First-principles data

Within SCAN+rVV10, Zn5MgSe6 (space group P3m1) (on the lattice of MgZn5S6) (remark: doubtful: the cell isn't fully relaxed) is found to have a computed direct band gap of 2.565 eV.
Within DFT-HSE06, PbCs2Cl3I (space group I4mm) is found to have a computed direct band gap of 3.323 eV.
Al2GaP2Sb (space group I-4m2) was studied in DFT-HSE06, where its computed direct band gap equals 1.776 eV.
Within r2SCAN50, LaAg5Ba2Se5S (space group Cm) (+0.5% biaxial strain in the (010) plane) is found to have a computed direct band gap of 4.588 eV.
Within DFT (LDA), Ag2MgGeS4 (space group I-4) (on the lattice of MgAg2SnS4) is found to have a computed direct band gap of 0.907 eV.
ordered Sc0.4In0.2Al0.4N (space group I4mm) was studied in DFT-HSE06, where its computed direct band gap equals 1.907 eV.
YCsSe2 (space group P-3m1) was studied in SCAN, where its computed direct band gap equals 2.495 eV.
In experiments on unstrained GaInO3 (β-Ga2O3 type, C2/m), the band gap is 3.3 eV (approximate). Within DD-r2SCANH, hexagonal GaInO3 (-0.75% uniaxial strain along [11-20]) is found to have a computed direct band gap of 4.604 eV.
Na3IF2 (space group P-3m1) was studied in r2SCAN+rVV10, where its computed direct band gap equals 1.780 eV.
Within DFT-HSE06, CdNaTlO2 (space group C2/m) is found to have a computed direct band gap of 2.153 eV.
When MgTe (β, wurtzite, P63mc) at ambient pressure is measured, the band gap is 3.49 eV (direct). Within GLLB-SC, wurtzite MgTe (at 2 GPa) is found to have a computed direct band gap of 4.781 eV.
Al4PAs2Sb (space group R3m) (+1% uniaxial strain along [0001]) was studied in DFT-HSE06, where its computed direct band gap equals 1.347 eV.
Experimentally, unstrained BeSe (zincblende, F-43m) has a smallest direct gap of 5.5 eV (direct gap at zone centre). BeSe (space group P42/mnm) (-2% uniaxial strain along [001]) was studied in DFT-HSE06, where its computed direct band gap equals 4.435 eV, its strain energy equals 3.386 meV/atom and its uniaxial stress σ (positive in tension) equals -3.032 GPa.
ZnSiS3 (space group R-3) was studied in DFT-PBEsol, where its computed direct band gap equals 1.754 eV.
ordered In0.5Ga0.5As0.5Sb0.5 (space group Pmm2) was studied in HISS, where its computed direct band gap equals 0.670 eV.
AlGa3In2P6 (space group Pmm2) was studied in HISS, where its computed direct band gap equals 2.403 eV.
NaSrIrH6 (space group P3m1) was studied in DFT-HSE06, where its computed direct band gap equals 4.092 eV.
As measured, TaBiBa2O6 (R-3) has a band gap of 3.2 eV (film, 40 nm, optical absorption). Within GLLB-SC, rhombohedral double perovskite TaBiBa2O6 (+2% biaxial strain in the (10-10) plane, other dimensions held) (remark: doubtful: the cells may differ in a second way, such as a distortion that only some of them made, so their differences needn't come from the stated change) is found to have a computed direct band gap of 4.509 eV.
Within DFT-HSE06, Mn2La2O3Te2 (space group Immm) is found to have a computed direct band gap of 2.530 eV and a max. atomic spin moment m_s of 4.230 μB.
NaK2SbO4 (space group I-4) was studied in DFT-r2SCAN, where its computed direct band gap equals 3.562 eV.
Pb6S5Se (space group P-3m1) was studied in DFT-r2SCAN, where its computed direct band gap equals 0.677 eV.
Within rMGGAC, AgH4MoNO4 (space group I-4) is found to have a computed direct band gap of 3.819 eV.
Ag6SrF8 (space group R-3) (+1.5% uniaxial strain along [1-100]) was studied in DFT-r2SCAN, where its computed direct band gap equals 1.233 eV.
Within DFT (LDA), TlKRb2I4 (space group P2/m) is found to have a computed direct band gap of 3.213 eV.